First-principles data

We ran DFT (PBE) on hexagonal Fe2Y in P63/mmc, No. 194 (no spin) (remark: doubtful: it includes the strain energy of another functional's geometry) and found that its energy difference E − E(FM start) is 198.0 meV per Fe atom. In experiments on GaNi3 (Pm-3m), the saturation moment per atom is 0.029 μB (doped with 0.1 at.% Fe; printed per Fe atom, magnetization). We ran DFT (PBE) on cubic GaNi3 in Pm-3m, No. 221 and found that its magnetization M is 0.19 μB/atom. When In3Sb2As in C222 is calculated with DFT-LDA, the ΔEf is -0.13 eV atom⁻¹. We ran PET-OMAD-S (machine-learned potential) on rhombohedral Al2BGaInN5 in R3m, No. 160 and found that its ΔEf is -0.68 eV atom⁻¹. We ran DFT (PBE) on orthorhombic CrO6W in Cmm2, No. 35 and found that its density is 5.055 g/cc, its mean distance to the closest neighbouring atom is 1.718 Å, its a-axis length is 10.65 Å, its unit-cell parameter b is 10.75 Å, its cell length c is 3.806 Å and its average distance from the Cr site to its 3 nearest neighbors is 1.636 Å. Measurements on BiNaSe2 (NaCl type, disordered cations, Fm-3m) find a density of 6.4 g/cm³ (powder, pycnometer). We ran DFT (r2SCAN) on tetragonal BiNaSe2 in P4/mmm, No. 123 and found that its density is 6.268 g/cc, its mean distance to the closest neighbouring atom is 2.887 Å, its a-axis length is 4.230 Å, its cell length c is 5.774 Å and its average distance from the Se site to its 6 nearest neighbors is 2.956 Å. When Al2PAs in R3m is calculated with r2SCAN+D4, the CBM effective mass is 0.32 m0. When monoclinic CrMo7N8 in Cm, No. 8 is calculated with DFT (r2SCAN), the density of states N(E) averaged over approximately EF ± 0.4 eV is 0.401 states/eV per atom. When cubic MoO6W in Fm-3m, No. 225 is calculated with DFT (PBE) (remark: doubtful: the gap is so narrow that the bands may be inverted), the CBM effective mass is 0.22 m0. Measurements on unstrained Al2Cu (I4/mcm) find a volume of 14.96 Å³/atom (diffraction). When fluorite-type Al2Cu in Fm-3m (-1% biaxial strain in the (001) plane) is calculated with DFT-LDA, the V/N is 15.2 Å^3/atom. When Al4O3 in P21/m is calculated with PBE+D3(BJ), the V/N is 12.2 Å^3/atom. Experiment gives O2Zr (monoclinic, P21/c) a smallest direct gap of 5.3 eV (electron energy loss spectroscopy). When orthorhombic O2Zr in Pca21, No. 29 is calculated with rev-vdW-DF2, the theoretical lowest direct band-gap energy E_dir is 3.982 eV. When monoclinic C2N2Se2Sr in C2/c, No. 15 (on the lattice of SrC2N2S2) is calculated with DFT (PBEsol), the mean distance to the closest neighbouring atom is 1.558 Å and the average distance from the Se site to the atoms in its nearest-neighbour shell is 1.775 Å. When orthorhombic GaN3ScY in Imm2, No. 44 (on the lattice of YScAlN3) is calculated with AM05, the CBM effective mass is 0.33 m0. Measurements on AsFeO4 (P21/c) find a formation enthalpy of -899 kJ/mol, or -1.553 eV/atom (298.15 K, calorimetry). When orthorhombic AsFeO4 in Cmcm, No. 63 is calculated with DFT (r2SCAN) (remark: doubtful: it includes the strain energy of another functional's geometry), the ΔEf is -1.45 eV atom⁻¹. We ran PBE+D3(BJ) on trigonal Al3In3N4P2 in P3m1, No. 156 and found that its theoretical band gap is 0.00 eV. When cubic BTi2 in Fd-3m, No. 227 is calculated with LAK, the density of states N(E) averaged over approximately EF ± 0.4 eV is 0.707 states/eV per atom. When a sheet of SnHgSeTe is calculated with DFT (PBE) (remark: doubtful), the E_vac − E_VBM is 4.74 eV. Experimentally, unstrained B4V3 (Immm) has a volume of 8.52 Å³/atom (diffraction). When orthorhombic B4V3 in Immm, No. 71 (-1% biaxial strain in the (010) plane) is calculated with DFT (r2SCAN), the V/N is 8.3 Å^3/atom. We ran DFT (PBEsol) on monoclinic AlGaN6Sc4 in C2/m, No. 12 and found that its theoretical lowest direct band-gap energy E_dir is 1.472 eV. When NaHF2 in R-3m (-3.6% uniaxial strain along [0001]) is calculated with DFT (PBEsol), the strain energy Es is 3.372 meV atom⁻¹ and the σ (uniaxial, tension positive) is -2.347 GPa. When trigonal Mo2S7SeW2 in P3m1, No. 156 (+2% biaxial strain in the (0001) plane) is calculated with GFN1-xTB (tight binding) (remark: doubtful: it relaxed to a cell whose proportions differ from the given one's by over 8%), the CBM effective mass is 0.80 m0. When monoclinic Pb3SeTe4Zn2 in C2/m, No. 12 is calculated with DFT (PBE), the directionally averaged hole effective mass (harmonic mean) is 0.367 m0. We ran rSCAN on cubic BiPb in Pm-3m, No. 221 and found that its V/N is 31.5 Å^3/atom.